rhombohedral Bi2Se3 (space group R-3m) / r2SCAN+rVV10 / mean atomic volume 29.1 Å3/atom; vs measured: volume = 28.38 Å³/atom (diffraction)
B2 BePd / GGA-PBE / mean atomic volume 11.3 Å3/atom; vs measured: volume = 11.13 Å³/atom (diffraction)
tungsten triselenide (space group P4/nmm, tetragonal) / GGA-PBE (remark: doubtful: it relaxed to a cell whose proportions differ from the given one's by over 8%) / mean atomic volume 37.9 Å3/atom
AuCsSe (space group Cmcm, orthorhombic) / MACE-MPA-0 (machine-learned potential) / mean atomic volume 38.8 Å3/atom; vs measured: volume = 35.34 Å³/atom (diffraction)
CoCuHg4 (space group P6_222, hexagonal) / GGA-PBE / mean atomic volume 19.6 Å3/atom
Ir2NiCuAl8 (space group C222) / SevenNet-0 (machine-learned potential) / mean atomic volume 15.4 Å3/atom
HfS8VZr2 (space group P3m1, trigonal) / rev-vdW-DF2 / mean atomic volume 21.0 Å3/atom
AlCo2CuO4 (space group C2/m, monoclinic), -2% biaxial strain in the (001) plane / PET-OMat-S (machine-learned potential) / mean atomic volume 9.9 Å3/atom
Ge2O6SnZr (space group R3m, rhombohedral), -1% biaxial strain in the (10-10) plane / MACE-MPA-0 (machine-learned potential) / mean atomic volume 14.5 Å3/atom
CaMg2Sb2 (space group P-3m1, trigonal), -0.5% uniaxial strain along [11-20] / GGA-PBE / mean atomic volume 28.8 Å3/atom; vs measured: unstrained CaMg2Sb2 (P-3m1): volume = 28.51 Å³/atom (diffraction)
beta-cobalt / GGA-PBEsol / mean atomic volume 10.4 Å3/atom; vs measured: volume = 11.13 Å³/atom (291 K, diffraction)
tetratantalum hafnium pentacarbide (space group R-3m, rhombohedral) / GGA-PBEsol / mean atomic volume 11.2 Å3/atom